Simulation summary

formula & space group & expt. & method & result \\
\hline
MnFe$_3$As$_2$ & P4mm & - & DFT-r2SCAN & energy change from FM to the most stable non-FM ordering -51 meV per magnetic atom \\
monoclinic As2Se3 & P21/c & formation enthalpy -85.9 kJ/mol (at 298 K, by fluorine combustion calorimetry) & DFT-r2SCAN & formation energy per atom -0.14 eV atom⁻¹ \\
perovskite RbVF$_3$ & - & - & DFT-HSE06 & formation energy per atom -3.13 eV atom⁻¹ \\
CdZn(OH)4 & Pc & - & DFT-HSE06 & calculated minimum direct band gap 3.73 eV \\